Computed values

Cd5ZnS4Te2 in No. 1
functional: hybrid DFT (HSE06)
calculated direct gap E_g,dir: 1.430 eV

ordered Cs0.25K0.75H in No. 139, at 1.5 GPa
functional: WC
calculated direct gap E_g,dir: 2.299 eV

Ga2SrO4 in No. 62, using the SrAl2O4 cell parameters
functional: RS-DDH
calculated direct gap E_g,dir: 6.400 eV

PdPt6Mg in No. 225
functional: PET-OMAD-S (machine-learned potential)
atomic volume: 15 Å^3/atom

BaAg2SiS4 in I-42m
functional: DSH
calculated VBM–CBM gap: 2.7 eV
lab value: band gap = 2.32 eV (powder, diffuse reflectance)

AuMoFr2I6 in No. 225
functional: B1WC
largest local spin magnetic moment μ_spin: 2.520 Bohr magnetons

Ba3AsBr3 in No. 221
functional: DFT (r2SCAN)
remark: without LO-TO splitting
highest phonon wavenumber at q = 0 (without LO–TO splitting): 114 cm⁻¹

SiO2 in Ibam
functional: PBEsol+D3
calculated direct gap E_g,dir: 5.928 eV
lab value: SiO2 (P42/mnm): optical gap = 8.75 eV (single crystal, 290 K, optical absorption threshold)